vdW-DF3-opt2 gives Er2CdS4 (space group No. 227) a volume of 25 A^3/atom. Measurements on it find a volume of 24.42 Å³/atom (diffraction). r2SCANh gives wurtzite ZnS (space group No. 186) a volume of 20 A^3/atom. In experiments on it, the volume is 19.81 Å³/atom (diffraction). optB88-vdW gives Li2ZnGe (space group No. 216) a volume of 15 A^3/atom. As measured, it has a volume of 14.28 Å³/atom (diffraction). vdW-DF2 predicts that K2S (space group No. 225) has a volume of 35 A^3/atom. In experiments on K2S (Fm-3m), the volume is 33.65 Å³/atom (diffraction). r2SCAN+D4 gives LaIn3 (space group No. 221) a volume of 27 A^3/atom. DFT-PBEsol predicts that chalcopyrite CdSiAs2 has a volume of 24 A^3/atom. DFT-PBEsol predicts that rutile OsO2 has a volume of 11 A^3/atom. In the lab, it shows a volume of 10.75 Å³/atom (diffraction). r2SCAN+D3 predicts that α-K2Hg3Sn2S8 has a volume of 27 A^3/atom. In the lab, it shows a volume of 27.20 Å³/atom (293 K, diffraction). HSEsol gives K3NaSn3Se8 (space group No. 125) a volume of 30 A^3/atom. revTPSS gives Na2MnGe2Se6 (space group I4/mcm) a volume of 26 A^3/atom. As measured, it has a volume of 26.19 Å³/atom (153 K, diffraction). r2SCAN+rVV10 predicts that A15 Nb3Pb has a volume of 19 A^3/atom. Measurements on it find a volume of 18.96 Å³/atom (diffraction). r2SCAN0 predicts that B6P (space group No. 166) has a volume of 9 A^3/atom. HSE06+D3 predicts that pyrochlore Y2Ti2O7 has a volume of 11 A^3/atom. Measurements on it find a volume of 11.70 Å³/atom (293 K, diffraction). HSE06+D3 gives K3Ta2AsS11 (space group No. 9) a volume of 23 A^3/atom. When K3Ta2AsS11 (Cc) is measured, the volume is 24.22 Å³/atom (100 K, diffraction). HSEsol predicts that chalcopyrite ZnSnAs2 has a volume of 25 A^3/atom. As measured, ZnSnAs2 (I-42d) has a volume of 25.04 Å³/atom (diffraction). r2SCAN+D3 gives YbCd6 (space group No. 197) a volume of 22 A^3/atom. In experiments on YbCd6 (I23), the volume is 22.76 Å³/atom (diffraction). revPBE predicts that kagome CsTi3Bi5 has a volume of 34 A^3/atom. SCAN predicts that TiN has a volume of 9 A^3/atom. Experiment gives it a volume of 9.51 Å³/atom (diffraction). r2SCAN, at 300 K with vibrations gives Ti2GaN (space group No. 194) a volume of 13 A^3/atom. BLYP predicts that DyFeO3 orthoferrite has a volume of 12 A^3/atom. Experimentally, it has a volume of 11.31 Å³/atom (293 K, diffraction). revTPSS gives Th7Rh3 (space group No. 186) a volume of 27 A^3/atom. Measurements on it find a volume of 27.40 Å³/atom (diffraction). HSE06+D3 predicts that L21 Co2VGa has a volume of 11 A^3/atom. Experiment gives it a volume of 12.08 Å³/atom (diffraction). vdW-DF3-opt2 predicts that Li(H2SeO3)(HSeO3) (space group No. 7) has a volume of 11 A^3/atom. In the lab, Li(H2SeO3)(HSeO3) (Pc) shows a volume of 10.82 Å³/atom (diffraction). rVV10 predicts that ZnSc2S4 (space group Fd-3m) has a volume of 21 A^3/atom. HSE06+D3 predicts that rock-salt PbSe (space group Fm-3m) has a volume of 28 A^3/atom. Experimentally, it has a volume of 28.67 Å³/atom (298 K, diffraction). rev-vdW-DF2 gives KAg2SbS4 (space group No. 121) a volume of 25 A^3/atom. Experiment gives it a volume of 25.01 Å³/atom (diffraction). r2SCAN+rVV10 predicts that NiWO4 (space group P2/c) has a volume of 10 A^3/atom. Experimentally, it has a volume of 10.65 Å³/atom (diffraction). optB86b-vdW predicts that barringerite (Fe2P) has a volume of 11 A^3/atom. Experimentally, it has a volume of 10.77 Å³/atom (diffraction). optB88-vdW predicts that orthorhombic CaCl2 (space group No. 58) has a volume of 27 A^3/atom. Experiment gives it a volume of 28.09 Å³/atom (diffraction). optB86b-vdW gives LaCu2 (space group No. 191) a volume of 20 A^3/atom. In experiments on LaCu2 (P6/mmm), the volume is 20.81 Å³/atom (diffraction). PBE+D3 gives Ir a volume of 14 A^3/atom. Experimentally, it has a volume of 14.15 Å³/atom (diffraction). PBE0 predicts that FeTe2O5Br (space group No. 14) has a volume of 17 A^3/atom. When it is measured, the volume is 16.67 Å³/atom (291 K, diffraction).